Crystal  Symmetry  System  Theory  Remark  Result  lab value
RuPtGeSi  P4mm  -  MACE-MPA-0 (machine-learned potential)  -  cell volume per atom 15 Å^3/atom  -
rutile-type SiO2  -  -  HSE06@PBE  -  theoretical band gap 7.5 eV  optical gap 8.75 eV (single crystal, 290 K, optical absorption threshold)
La1 O3 Y1  P-3m1  under biaxial strain of +3.6% in the (0001) plane, other dimensions fixed  HSE06@PBE  -  theoretical smallest direct gap 5.745 eV  -
WMo2Se6  P3m1  on the lattice of WMo2S6  rev-vdW-DF2  -  theoretical smallest direct gap 1.437 eV  -
Cu1 N2 Rb1 V1  P-4m2  -  GGA-PBEsol  -  unit-cell edge length a 3.515 Å; lattice parameter c 6.405 Å; density 4.785 g/cm^3; average nearest-neighbor distance ⟨d_NN⟩ 2.163 Å  -
Ga2 In1 N5 Sc2  R-3m  under biaxial strain of +2.25% in the (0001) plane, other dimensions fixed  optB88-vdW  -  theoretical band gap 0.9 eV  -
Hf1 O4 Ti1  P2_12_12  -  GGA-PBEsol  without LO-TO splitting  top zone-centre optical mode 792 cm-1  -
Bi1 In1 La1 Rh2  I4mm  -  LAK  -  electronic density of states near the Fermi level (within about 0.2 eV) 0.588 states/eV per atom  -
SnO2  P3121  -  GGA-PBEsol  without LO-TO splitting  top zone-centre optical mode 752 cm-1  SnO2 (rutile, P42/mnm): highest zone-centre phonon 776 cm⁻¹ (single crystal, B2g, Raman)
Cl1 P1 Zr1  P3m1  under biaxial strain of -1.2% in the (0001) plane  PBE+D3(BJ)  -  unit-cell edge length a 3.612 Å; lattice parameter c 5.930 Å; density 3.907 g/cm^3; average nearest-neighbor distance ⟨d_NN⟩ 2.563 Å; shortest Cl–neighbor distance in the first coordination shell 2.702 Å; first-shell Cl bond distance (max.) 2.702 Å  -
Ce1 La3 O4  Amm2  external pressure of 15 GPa  GGA-PBE  -  unit-cell edge length a 3.789 Å; lattice constant b 7.571 Å; lattice parameter c 10.80 Å; density 6.654 g/cm^3; average nearest-neighbor distance ⟨d_NN⟩ 2.283 Å; mean bond length between the La site and its 4 nearest neighbours 2.370 Å  -
Mo3 S7 Se1 W1  P3m1  uniaxial strain ∥ [1-100]: -4.5%, transverse dimensions constant  PBE+D3(BJ)  -  average nearest-neighbor distance ⟨d_NN⟩ 2.379 Å; shortest S–neighbor distance in the first coordination shell 2.361 Å; first-shell S bond distance (max.) 2.405 Å  -
Al1 As1 Ga1 Sb1  R3m  under biaxial strain of +0.8% in the (0001) plane  DFT-LDA  -  cell volume per atom 26 Å^3/atom  -
Mg1 Ta3  Pm-3n  -  r²SCAN  -  enthalpy of formation 0.3 eV per atom  -
Sc2Te3  C2/c  -  GGA-PBEsol  -  lowest optical phonon frequency at Γ (imaginary shown as negative) 67.48 cm-1  -
Mo1 N2 W1  Pmma  uniaxial strain ε = +1% along [010]  DFT-LDA  -  electronic density of states near the Fermi level (within about 0.2 eV) 0.430 states/eV per atom  -
In1 N4 Sc3  P2_1/m  uniaxial strain ε = +1.5% along [100]  r²SCAN  -  cell volume per atom 12 Å^3/atom  -
MgCdSc4O8  F-43m  on the lattice of MgCdIn4O8  GGA-PBEsol  -  average nearest-neighbor distance ⟨d_NN⟩ 2.144 Å; mean bond length between the Sc site and its 6 nearest neighbours 2.155 Å  -
Ag6 Ga1 Sn1  Pmm2  under biaxial strain of +3% in the (001) plane, other dimensions fixed  GGA-PBEsol  -  electronic density of states near the Fermi level (within about 0.2 eV) 0.283 states/eV per atom; average in-plane normal stress (+ tensile, − compressive) 5.692 GPa  -
C5 Ge1 Si4  I-4  keeping the SnSi4C5 lattice  GGA-PBEsol  without LO-TO splitting  top zone-centre optical mode 786 cm-1  -
24R-SiC  -  under biaxial strain of -3% in the (0001) plane  GFN1-xTB (tight binding)  -  electron effective mass 0.58 mₑ  unstrained SiC (phase not stated): electron mass 0.6 m_e (mean value)
Cd1 Hg1 Te4 Zn2  I-4  uniaxial strain ε = +1.5% along [110]  GGA-PBEsol  -  mean lateral strain ε_lat -0.479 %  -
Al3 Sn3 Zr10  P-62m  -  GGA-PBE  -  electronic density of states near the Fermi level (within about 0.4 eV) 0.715 states/eV per atom  -
Mg3As2  Pn-3m  -  SevenNet-0 (machine-learned potential)  -  enthalpy of formation -0.5 eV per atom  Mg3As2 (cubic, Ia-3): formation enthalpy -421 kJ/mol, or -0.873 eV/atom
Al1 Ga1 In1 Lu1 O6  Cm  -  GGA-PBE  -  shortest Lu–neighbor distance in the first coordination shell 2.202 Å; first-shell Lu bond distance (max.) 2.433 Å  -
F2 H1 K1  I4/mcm  under biaxial strain of +2.4% in the (110) plane  DFT-LDA  -  E_strained − E_unstrained 2.334 meV/atom; average in-plane normal stress (+ tensile, − compressive) 1.746 GPa  -
wurtzite CdTe  P63mc  -  PBE0@PBE  -  theoretical band gap 2.2 eV  CdTe (P63mc): band gap 1.47 eV (film, UV-Vis absorption)
Bi2 S3 Sb2 Te3  R3m  -  SevenNet-0+D3(BJ) (machine-learned potential)  -  lowest optical phonon frequency at Γ (imaginary shown as negative) 13.43 cm-1  -
Hg4 Se3 Te1  P3m1  -  SevenNet-0+D3(BJ) (machine-learned potential)  -  bulk modulus B_0 45 GPa  -
In3P2Sb  P3m1  +1% biaxial strain in the (0001) plane  HSE  -  theoretical band gap 0.0 eV  -
As1 Au1 Sr1  P6_3/mmc  under biaxial strain of +3% in the (10-10) plane  GGA-PBE  -  E_strained − E_unstrained 13.39 meV/atom; average in-plane normal stress (+ tensile, − compressive) 2.719 GPa  -
Hf1 N2 Ti1  P4/mmm  -  r²SCAN  -  Debye temperature (elastic) 646.8 K  -